DFT results

r²SCAN predicts that pyrochlore indium germanate (+2% biaxial strain in the (001) plane) has a density of 6.781 g/cm3, a mean nearest-neighbour (NN) spacing of 1.964 angstrom, a distance from indium to the closest atom in its first coordination shell of 2.132 angstrom, a first-shell In bond distance (max.) of 2.132 angstrom and an ε<sub>⊥</sub> (normal to the (001) plane) of -1.225 %.

Experimentally, PtSi (orthorhombic, Pnma) has a density of 12.4 g/cm³ (298 K). GGA-PBE gives PtSi in F-43m a density of 9.267 g/cm3, a mean nearest-neighbour (NN) spacing of 2.351 angstrom, a unit-cell edge length a of 5.428 angstrom and a d<sub>min</sub>(Pt–any atom) of 2.351 angstrom.

Experiment gives GeO2 (P42/mnm) a density of 6.279 g/cm³ (rutile structure, 298 K) and a = 4.396, c = 2.863 Å (tetragonal). DFT-LDA predicts that rutile germanium oxide in P4<sub>2</sub>/mnm has a density of 6.303 g/cm3, a mean nearest-neighbour (NN) spacing of 1.873 angstrom, a unit-cell edge length a of 4.384 angstrom, a unit cell dimension c of 2.868 angstrom and an avg. NN distance at the Ge site (6 neighbors) of 1.880 angstrom.

GGA-PBE gives rhombohedral AuSbTe<sub>2</sub> in R3m a density of 6.498 g/cm3, a mean nearest-neighbour (NN) spacing of 2.854 angstrom, a unit-cell edge length a of 4.668 angstrom, a unit cell dimension c of 23.32 angstrom and an avg. NN distance at the Au site (4 neighbors) of 2.973 angstrom.

GGA-PBE gives tetragonal FeCoNi<sub>6</sub> in P4/mmm a density of 8.796 g/cm3, a mean nearest-neighbour (NN) spacing of 2.494 angstrom, a unit-cell edge length a of 3.529 angstrom, a unit cell dimension c of 7.078 angstrom and an avg. NN distance at the Fe site (12 neighbors) of 2.501 angstrom.

r²SCAN predicts that orthorhombic VWC<sub>2</sub> in Pmm2 has a density of 10.87 g/cm3, a mean nearest-neighbour (NN) spacing of 2.151 angstrom, a unit-cell edge length a of 2.765 angstrom, a b-axis length of 2.874 angstrom, a unit cell dimension c of 4.975 angstrom and an avg. NN distance at the V site (6 neighbors) of 2.146 angstrom.

Experiment gives Cr3PdN (Pm-3m) a = 3.889 Å (experimental column of Table 9.1). GGA-PBEsol gives cubic Cr<sub>3</sub>PdN in Pm-3m (remark: doubtful) a density of 8.456 g/cm3, a mean nearest-neighbour (NN) spacing of 2.050 angstrom, a unit-cell edge length a of 3.786 angstrom and an avg. NN distance at the Cr site (2 neighbors) of 1.893 angstrom.

Experiment gives ZnO (hexagonal, P63mc) a density of 5606 kg/m³ (293 K). GGA-PBE gives ZnO in P42/mmc a density of 5.413 g/cm3, a mean nearest-neighbour (NN) spacing of 2.034 angstrom, a unit-cell edge length a of 3.035 angstrom, a unit cell dimension c of 5.420 angstrom and an avg. NN distance at the Zn site (4 neighbors) of 2.034 angstrom.

GGA-PBEsol gives cubic Co<sub>2</sub>Li<sub>11</sub> in I-43m (remark: not the ground state) a density of 1.566 g/cm3, a mean nearest-neighbour (NN) spacing of 2.647 angstrom, a unit-cell edge length a of 9.374 angstrom and an average Li-site bond length (first coordination sphere) of 2.872 angstrom.

GGA-PBEsol predicts that tetragonal Fe<sub>2</sub>Co<sub>3</sub>Pt<sub>7</sub>Cu<sub>2</sub> in P4mm has a density of 16.05 g/cm3, a mean nearest-neighbour (NN) spacing of 2.619 angstrom, a unit-cell edge length a of 2.690 angstrom, a unit cell dimension c of 25.48 angstrom and an avg. NN distance at the Cu site (12 neighbors) of 2.663 angstrom.

GGA-PBEsol gives cubic ordered Cd<sub>0.5</sub>Zn<sub>0.5</sub>Ga<sub>2</sub>O<sub>4</sub> in F-43m (-2.4% biaxial strain in the (110) plane) a density of 6.481 g/cm3, a mean nearest-neighbour (NN) spacing of 1.977 angstrom, a distance from gallium to the closest atom in its first coordination shell of 1.959 angstrom, a first-shell Ga bond distance (max.) of 2.036 angstrom and an ε<sub>⊥</sub> (normal to the (110) plane) of 2.311 %.

GGA-PBEsol predicts that tetragonal ordered Ga<sub>0.5</sub>Al<sub>0.5</sub>P in P-4m2 has a density of 3.246 g/cm3, a mean nearest-neighbour (NN) spacing of 2.361 angstrom, a unit-cell edge length a of 3.858 angstrom, a unit cell dimension c of 5.452 angstrom and an avg. NN distance at the P site (4 neighbors) of 2.362 angstrom.

GGA-PBE predicts that tetragonal Zr<sub>2</sub>CN in P4/mmm has a density of 6.874 g/cm3 and a mean nearest-neighbour (NN) spacing of 2.326 angstrom.

GGA-PBE predicts that tetragonal NaCa<sub>2</sub>Nb<sub>3</sub>O<sub>10</sub> in P4/mmm has a density of 3.898 g/cm3, a mean nearest-neighbour (NN) spacing of 2.070 angstrom, a unit-cell edge length a of 3.918 angstrom, a unit cell dimension c of 15.03 angstrom and an avg. NN distance at the Na site (8 neighbors) of 3.120 angstrom.

GGA-PBEsol gives orthorhombic Ru<sub>3</sub>Mo in Pmmm a density of 11.97 g/cm3, a mean nearest-neighbour (NN) spacing of 2.660 angstrom, a unit-cell edge length a of 2.693 angstrom, a b-axis length of 3.796 angstrom, a unit cell dimension c of 5.417 angstrom and an avg. NN distance at the Ru site (8 neighbors) of 2.678 angstrom.

GGA-PBEsol gives orthorhombic Ba<sub>2</sub>SrSn<sub>3</sub>O<sub>9</sub> in Cmmm a density of 6.870 g/cm3, a mean nearest-neighbour (NN) spacing of 2.218 angstrom, a unit-cell edge length a of 5.818 angstrom, a b-axis length of 17.43 angstrom, a unit cell dimension c of 4.110 angstrom and an avg. NN distance at the Sn site (6 neighbors) of 2.056 angstrom.

GGA-PBEsol predicts that trigonal BaSr<sub>2</sub>Mn<sub>3</sub>O<sub>9</sub> in P-3m1 (remark: not the ground state) has a density of 6.165 g/cm3, a mean nearest-neighbour (NN) spacing of 2.062 angstrom, a unit-cell edge length a of 5.406 angstrom, a unit cell dimension c of 6.613 angstrom and an avg. NN distance at the Mn site (6 neighbors) of 1.911 angstrom.

GGA-PBEsol predicts that pyrochlore cadmium pyrotantalate (+4.5% biaxial strain in the (110) plane) has a density of 7.802 g/cm3, a mean nearest-neighbour (NN) spacing of 2.062 angstrom, a distance from oxygen to the closest atom in its first coordination shell of 1.929 angstrom, a first-shell O bond distance (max.) of 2.351 angstrom and an ε<sub>⊥</sub> (normal to the (110) plane) of -2.979 %.

DFT-LDA gives rhombohedral CaMgPt<sub>3</sub>O<sub>8</sub> in R3m a density of 8.231 g/cm3, a mean nearest-neighbour (NN) spacing of 2.034 angstrom, a unit-cell edge length a of 6.112 angstrom, a unit cell dimension c of 14.55 angstrom and an avg. NN distance at the Mg site (6 neighbors) of 2.180 angstrom.

As measured, unstrained Sn (grey tin, Fd-3m) has a density of 5.75 g/cm³ (293 K). GGA-PBE gives alpha-Sn in Fd-3m (+1.6% uniaxial strain along [001]) a density of 5.320 g/cm3, a mean nearest-neighbour (NN) spacing of 2.888 angstrom, a distance from tin to the closest atom in its first coordination shell of 2.888 angstrom, a first-shell Sn bond distance (max.) of 2.888 angstrom and a mean ε<sub>trans</sub> of -0.534 %.

PBE+D3(BJ) predicts that hexagonal VSeS in P-6m2 has a density of 5.021 g/cm3, a mean nearest-neighbour (NN) spacing of 2.396 angstrom, a unit-cell edge length a of 3.210 angstrom, a unit cell dimension c of 24.01 angstrom and an avg. NN distance at the V site (6 neighbors) of 2.410 angstrom.

GGA-PBE predicts that rhombohedral Mg<sub>4</sub>Hg<sub>3</sub>O<sub>7</sub> in R-3m has a density of 8.152 g/cm3, a mean nearest-neighbour (NN) spacing of 2.251 angstrom, a unit-cell edge length a of 3.155 angstrom, a unit cell dimension c of 57.49 angstrom and an avg. NN distance at the Hg site (6 neighbors) of 2.434 angstrom.

GGA-PBEsol predicts that tetragonal YPt<sub>2</sub>AlP in P4/nmm has a density of 10.18 g/cm3, a mean nearest-neighbour (NN) spacing of 2.562 angstrom, a unit-cell edge length a of 4.312 angstrom, a unit cell dimension c of 9.422 angstrom and an avg. NN distance at the Al site (5 neighbors) of 2.485 angstrom.

When Cr3Si (Pm-3n) is measured, the density is 6.46 g/cm³ (X-ray density) and a = 4.564 Å (A15, X-ray diffraction). GGA-PBEsol gives Cr3Si in Pm-3n a density of 6.867 g/cm3, a mean nearest-neighbour (NN) spacing of 2.298 angstrom, a unit-cell edge length a of 4.465 angstrom and an avg. NN distance at the Cr site (14 neighbors) of 2.595 angstrom.

GGA-PBEsol gives orthorhombic MgLi<sub>2</sub>P in Pnma a density of 1.736 g/cm3, a mean nearest-neighbour (NN) spacing of 2.552 angstrom, a unit-cell edge length a of 6.949 angstrom, a b-axis length of 7.697 angstrom, a unit cell dimension c of 4.948 angstrom and an avg. NN distance at the Li site (11 neighbors) of 2.850 angstrom.

In the lab, Fe3Ga (Fm-3m) shows a = 5.812 Å. GGA-PBEsol gives D03 Fe<sub>3</sub>Ga a density of 8.522 g/cm3, a mean nearest-neighbour (NN) spacing of 2.467 angstrom, a unit-cell edge length a of 5.697 angstrom and an avg. NN distance at the Ga site (8 neighbors) of 2.467 angstrom.

rVV10 gives trigonal GeBi<sub>2</sub>Ga<sub>2</sub>Te<sub>7</sub> in P-3m1 a density of 6.656 g/cm3, a mean nearest-neighbour (NN) spacing of 2.995 angstrom, a unit-cell edge length a of 4.312 angstrom, a unit cell dimension c of 23.60 angstrom and an avg. NN distance at the Ga site (6 neighbors) of 2.997 angstrom.

GGA-PBE gives cubic Ga<sub>3</sub>O<sub>4</sub> in Fd-3m (+1.6% uniaxial strain along [001]) a density of 5.657 g/cm3, a mean nearest-neighbour (NN) spacing of 2.046 angstrom, a distance from gallium to the closest atom in its first coordination shell of 2.044 angstrom, a first-shell Ga bond distance (max.) of 2.073 angstrom and a mean ε<sub>trans</sub> of -0.577 %.

GGA-PBEsol predicts that Cd3SSeTe in Cm (Cm order with 57% unlike pairs) has a density of 5.525 g/cm3, a mean nearest-neighbour (NN) spacing of 2.603 angstrom, a unit-cell edge length a of 7.502 angstrom, a b-axis length of 13.03 angstrom, a unit cell dimension c of 7.506 angstrom and an interaxial angle β in the conventional cell of 109.3 degrees.

GGA-PBE predicts that tetragonal PtHgPb<sub>4</sub> in I422 has a density of 12.53 g/cm3, a mean nearest-neighbour (NN) spacing of 3.067 angstrom, a unit-cell edge length a of 7.558 angstrom, a unit cell dimension c of 5.682 angstrom and an avg. NN distance at the Pt site (10 neighbors) of 3.112 angstrom.

r²SCAN gives orthorhombic LaBiAl<sub>2</sub>O<sub>6</sub> in Imm2 a density of 7.540 g/cm3, a mean nearest-neighbour (NN) spacing of 1.985 angstrom, a unit-cell edge length a of 5.371 angstrom, a b-axis length of 7.543 angstrom, a unit cell dimension c of 5.412 angstrom and an avg. NN distance at the Bi site (5 neighbors) of 2.380 angstrom.

r²SCAN predicts that monoclinic ZrSiC<sub>2</sub> in Pm has a density of 4.712 g/cm3, a mean nearest-neighbour (NN) spacing of 1.970 angstrom, a unit-cell edge length a of 5.571 angstrom, a b-axis length of 3.292 angstrom, a unit cell dimension c of 13.91 angstrom and an interaxial angle β in the conventional cell of 98.12 degrees.